Simulation summary

Calculations on cubic MnCo<sub>2</sub>Ge (Fm-3m) with PBE yield a net magnetic moment μ of 1.25 μB per atom. As measured, it has a saturation moment per atom of 1.21 μB (L2_1).

With r2SCAN0, we obtain for orthorhombic AgCs<sub>2</sub>F<sub>4</sub> (Cmce) a net magnetic moment μ of 0.14 μB per atom. In experiments on AgCs2F4 (Cmce), the saturation moment per atom is 0.1286 μB (saturation magnetization).